Simulation summary

MgBi2O6 (space group P42/mnm) by GW (G0W0 from r²SCAN) → theoretical band gap 1.05 eV; vs experiment: band gap 1.66 eV (trirutile, powder, UV-Vis diffuse reflectance)
sodium tungstate (Na2WO4) (space group R-3, no. 148) by PBEsol → theoretical band gap 4.67 eV
Mg2NbPd3 (space group P4/mmm), (110) surface, 6.2 Å film by SG4 → theoretical band gap 0.00 eV
Pt2NiCuAl6 (space group P3m1, no. 156) by r²SCAN → theoretical band gap 0.00 eV
NbSn2S6 (space group R-3, no. 148), two-dimensional (2D) nanosheet, 2 layers by HSE06+D3(BJ) → theoretical band gap 0.00 eV
In5As2Sb3 (space group C2/m, no. 12) by HSE06 → theoretical band gap 0.00 eV; vs experiment: InAs0.4Sb0.6 (alloy, F-43m): optical gap 0.1 eV (298 K, approximate composition of gap minimum; may be raised by Moss-Burstein shift, optical absorption)
K2Na2PbO4 (space group C2/m, no. 12) by HSE06 → theoretical band gap 2.31 eV
Zr3Ta2C5, (100) film, about 14 Å thick ({211} on the underlying cubic axes), with Mo for the outermost Ta by HSE06 → theoretical band gap 0.00 eV
Co2PdNi2 (space group R-3m, no. 166) by r²SCAN+rVV10 → theoretical band gap 0.00 eV
Y3Cu4Si2 (space group C2/m), (001) surface, 7.7 Å film by HSE06 → theoretical band gap 0.00 eV
Pt4NiAu (space group P4/mmm, no. 123), (101) surface plane, 10.7 Å film by HSEsol → theoretical band gap 0.00 eV
CoVO4 (space group C2/m, no. 12), (001) surface plane, 5.9 Å film by r²SCAN → theoretical band gap 0.00 eV
Au3Sn4 (space group C2/m), (100) surface, 7.5 Å film by HSE06 → theoretical band gap 0.00 eV
Ta2Ru (space group I4/mmm, no. 139), (001) surface plane, 14.5 Å film by HSE06 → theoretical band gap 0.00 eV
Cs2AgCl7 (space group I4/mmm, no. 139), (010) surface plane, 7.6 Å film by HSE06 → theoretical band gap 1.96 eV
ZrSn2S5Se (space group Cm, no. 8), two-dimensional (2D) nanosheet, 1 layer by HISS → theoretical band gap 1.77 eV
MoPt2 (space group Immm, no. 71) by HSE06 → theoretical band gap 0.00 eV
TiWAg3Al3 (space group Pmmm) by rMS-RPBEl → theoretical band gap 0.00 eV
VW3Rh8 (space group C2/m, no. 12) by PBEsol (remark: doubtful: it relaxed to a cell whose proportions differ from the given one's by over 8%) → theoretical band gap 0.00 eV
Ti4CuZn (space group P4/mmm), (110) surface, 10.3 Å film by optPBE-vdW → theoretical band gap 0.00 eV
Ti3Se (space group Cmcm, no. 63) by PBEsol → theoretical band gap 0.00 eV
YCoGe2 (space group Cmcm, no. 63), (100) surface plane, 10.2 Å film by HSE06 → theoretical band gap 0.00 eV
Pb3Se2Te (space group P2/m, no. 10), (110) surface plane, 3.8 Å film by HSEsol → theoretical band gap 0.78 eV
indium(III) telluride (In2Te3) (space group C2/m, no. 12), two-dimensional (2D) nanosheet, 1 layer by rVV10 → theoretical band gap 0.56 eV; vs experiment: bulk In2Te3 (F-43m): band gap 1.0 eV (298 K)